{"compound": "hexagonal SiTe", "space_group": "P6_3mc", "method": "RPA@r²SCAN", "formation energy [eV per atom]": 0.50}
{"compound": "tetragonal Bi3Hg4Rb", "space_group": "P4/mmm", "method": "PBEsol", "formation energy [eV per atom]": -0.09}
{"compound": "tetragonal Mo2PbBaO8", "space_group": "I-4", "method": "revTPSS", "remark": "doubtful: it includes the strain energy of another functional's geometry", "formation energy [eV per atom]": -2.10}
{"compound": "monoclinic AlGaBAs3", "space_group": "Cm", "method": "LDA", "formation energy [eV per atom]": -0.15}
{"compound": "orthorhombic Sr3As2", "space_group": "Immm", "lab value": "Sr3As2 (phase not stated): formation enthalpy -147.3 kcal/mol, or -1.278 eV/atom (298 K)", "method": "optB88-vdW", "formation energy [eV per atom]": -1.21}
{"compound": "monoclinic LiGe2P3", "space_group": "Cc", "method": "PBEsol", "formation energy [eV per atom]": -0.16}
{"compound": "rhombohedral Mg3N2", "space_group": "R-3c", "lab value": "Mg3N2 (Ia-3): formation enthalpy -462 kJ/mol (298 K, Kubaschewski thermochemical tables)", "method": "vdW-DF-cx", "formation energy [eV per atom]": -0.98}
{"compound": "tetragonal FeRh8", "space_group": "I4/mmm", "method": "WC", "remark": "doubtful: it includes the strain energy of another functional's geometry", "formation energy [eV per atom]": -0.01}
{"compound": "Zr6AuSn", "space_group": "Pm-3", "method": "r²SCAN", "formation energy [eV per atom]": -0.41}
{"compound": "tetragonal NiCuPt4W2", "space_group": "P4/nmm", "method": "PBEsol", "formation energy [eV per atom]": -0.22}
{"compound": "rhombohedral Pt3Ir2", "space_group": "R-3m", "method": "r²SCAN", "formation energy [eV per atom]": 0.01}
{"compound": "orthorhombic Cs3H2F", "space_group": "Cmcm", "method": "PET-MAD-S 1.6 (machine-learned potential)", "formation energy [eV per atom]": -1.11}
{"compound": "trigonal Hf2C", "space_group": "P-3m1", "method": "HSE06", "formation energy [eV per atom]": -0.73}
{"compound": "monoclinic TaAlO4", "space_group": "P2_1/c", "method": "r²SCAN", "formation energy [eV per atom]": -3.22}
{"compound": "rhombohedral SnLa2BaO6", "space_group": "R-3", "method": "r²SCAN", "formation energy [eV per atom]": -2.99}
{"compound": "tetragonal Rb2GeClBr5", "space_group": "I4mm", "method": "HSE06", "formation energy [eV per atom]": -1.28}
{"compound": "Zr8NiPdGa2", "space_group": "P422", "method": "AM05", "remark": "doubtful: it includes the strain energy of another functional's geometry", "formation energy [eV per atom]": -0.43}
{"compound": "cubic NiLuLiSi", "space_group": "F-43m", "method": "r²SCAN", "formation energy [eV per atom]": -0.58}
{"compound": "trigonal SnCr6Si", "space_group": "P-3", "method": "TPSS", "remark": "doubtful: it includes the strain energy of another functional's geometry", "formation energy [eV per atom]": -0.04}
{"compound": "U2RhCd8", "space_group": "P4/mmm", "method": "PET-OMat-S (machine-learned potential)", "formation energy [eV per atom]": 0.18}
{"compound": "rhombohedral Mo4Ta3", "space_group": "R3m", "method": "LDA", "remark": "doubtful: it includes the strain energy of another functional's geometry", "formation energy [eV per atom]": -0.13}
{"compound": "orthorhombic Ga5NP4", "space_group": "Imm2", "method": "revTPSS", "remark": "doubtful: it includes the strain energy of another functional's geometry", "formation energy [eV per atom]": -0.30}
{"compound": "Ge2O3", "space_group": "R-3", "method": "HSE06", "remark": "doubtful: it includes the strain energy of another functional's geometry", "formation energy [eV per atom]": -1.50}
{"compound": "Fe4Co4PtNi", "space_group": "Amm2", "method": "SevenNet-l3i5 (machine-learned potential)", "formation energy [eV per atom]": -0.07}